{"compound": "SnPd₅", "space_group": "Cmmm", "method": "SevenNet-0 (machine-learned potential)", "remark": "without LO-TO splitting", "highest-frequency Γ mode without LO–TO splitting [cm⁻¹]": 164}
{"compound": "Ru₂HfGe", "space_group": "Fm3̄m", "system": "(110) facet, thickness t = 4.4 Å", "method": "r2SCAN+SOC", "remark": "doubtful: it includes the strain energy of another functional's geometry", "surface energy σ [J/m^2]": 2.06}
{"compound": "trirutile Bi₂MgO₆", "system": "F atom occupying an O lattice site (FO) (site 1 of 2), site fraction 1/24", "method": "r2SCAN+D3(BJ)-ATM", "ΔE_sub [eV]": -1.89}
{"compound": "monoclinic ScOF", "space_group": "P2₁/c", "system": "(010) facet, thickness t = 5.1 Å", "method": "LDA", "ionization potential [eV]": 4.17}
{"compound": "β-SeO₂", "space_group": "Pmc2₁", "system": "Cu atom occupying a Se lattice site (CuSe) (site 1 of 2), site fraction 1/16", "method": "r2SCAN+D3(BJ)-ATM", "remark": "doubtful: the cell's symmetry or starting geometry may have kept it from a lower structure", "total spin magnetic moment of the cell [Bohr magnetons]": 3, "largest local magnetic moment (spin contribution) [Bohr magnetons]": 1.069}
{"compound": "Cu₂MnGe", "space_group": "Cmcm", "method": "SevenNet-0 (machine-learned potential)", "average volume per atom [Å^3/atom]": 12.9}
{"compound": "B20 MnSi", "method": "N12", "net magnetic moment μ [μB per atom]": 0.44, "experiment": "saturation moment per atom = 0.2 μB (cubic B20, single crystal, SQUID magnetometry)"}
{"compound": "Co₆Ru", "space_group": "R3̄", "system": "(101̄1) facet, thickness t = 12.4 Å", "method": "GGA-PBEsol", "density of states within about 0.2 eV of the Fermi energy [states/eV per atom]": 1.530, "electron spin polarization in an energy window around E_F [%]": -28.39, "largest local magnetic moment (spin contribution) [Bohr magnetons]": 1.907}
{"compound": "Sn₃Ag₄Se₈", "space_group": "R3̄m", "system": "neutral Sn monovacancy (VSn), 30 atoms per supercell", "method": "r²SCAN", "average outward movement of the atoms coordinating the defect site [Å]": -0.054, "maximum atomic displacement in the host lattice [Å]": 1.198}
{"compound": "Sn2As2Se5", "space_group": "P-3m1", "system": "Ga substituting for Sn, 1 in 8", "method": "rVV10", "calculated highest occupied to lowest unoccupied eigenvalue gap [eV]": 0.000}
{"compound": "AlFeCr₂", "space_group": "F4̄3m", "method": "WC", "remark": "doubtful", "density of states within about 0.2 eV of the Fermi energy [states/eV per atom]": 0.723, "mean magnitude of the group velocity on the Fermi surface [10⁵ m/s]": 2.098, "electron spin polarization in an energy window around E_F [%]": -86.95, "largest local magnetic moment (spin contribution) [Bohr magnetons]": 1.261}
{"compound": "foordite Nb₂SnO₆", "system": "Zr atom occupying a Nb lattice site (ZrNb), 12.5% Zr substitution", "method": "HSE", "calculated largest energy gap near the Fermi level [eV]": 2.090, "calculated highest occupied to lowest unoccupied eigenvalue gap [eV]": 0.000, "experiment": "undoped Nb2SnO6 (C2/c): optical gap = 2.33 eV (roughly, with about 2.45 eV in most powders from a flux, at an unstated temperature, by diffuse reflectance)"}